- Cs2SnSe3 (space group C2/m): r²SCAN+rVV10 mean atomic volume 39.4 Å3/atom [observed: volume = 41.20 Å³/atom (diffraction)]
- Bi5Ta3O15 (space group Pnc2, orthorhombic): r²SCAN+rVV10 mean atomic volume 14.0 Å3/atom
- SmCuP2 (space group I4/mmm): DFT (r2SCAN) mean atomic volume 17.6 Å3/atom [observed: volume = 17.90 Å³/atom (diffraction)]
- In2GeSe (space group I-42d, tetragonal): HSEsol mean atomic volume 28.7 Å3/atom
- Fe3In (space group Pm-3m, cubic): DFT (r2SCAN) mean atomic volume 13.9 Å3/atom
- SrZnSnSe4 (space group Fdd2, orthorhombic): r²SCAN+rVV10 mean atomic volume 27.9 Å3/atom
- Cs2GaF5 (space group P4/mmm, tetragonal): r²SCAN+rVV10 mean atomic volume 20.9 Å3/atom
- Ca2Rh2As (space group Fdd2, orthorhombic): DFT (r2SCAN) mean atomic volume 20.8 Å3/atom
- calcium zirconate (space group Cmcm, orthorhombic): DFT (r2SCAN) mean atomic volume 13.1 Å3/atom [observed: CaZrO3 (Pm-3m): volume = 12.99 Å³/atom (diffraction)]
- Au2SnTeS2 (space group Imm2, orthorhombic): r²SCAN+rVV10 mean atomic volume 26.3 Å3/atom
- β-magnesium pyrophosphate: r²SCAN+rVV10 mean atomic volume 10.6 Å3/atom [observed: volume = 10.69 Å³/atom (diffraction)]
- Lu2Ni2GaGe3 (space group Amm2): DFT (PBEsol) mean atomic volume 16.6 Å3/atom
- Li4CuAl3O8 (space group R-3m): DFT (r2SCAN) mean atomic volume 8.1 Å3/atom
- SrCu2SiSe4 (space group I222, orthorhombic): r²SCANh mean atomic volume 23.6 Å3/atom
- NiOsSb4 (space group P2/m, monoclinic): r²SCAN+rVV10 mean atomic volume 21.4 Å3/atom
- KZr5Te10 (space group P-1): DFT-LDA mean atomic volume 35.0 Å3/atom